Simulation summary

Within r2SCAN+rVV10, a freestanding sheet of Pb3Ge5S3Se5 (lattice parameters set to Sn3Ge5S3Se5 values) (remark: doubtful) is found to have an E_vac − E_CBM of 4.29 eV.
When CoP (Pnma) is measured, the volume is 11.66 Å³/atom (diffraction). Within GGA-PBEsol, hexagonal CoP (space group P63/mmc) is found to have a volume per atom of 11.6 Å3/atom.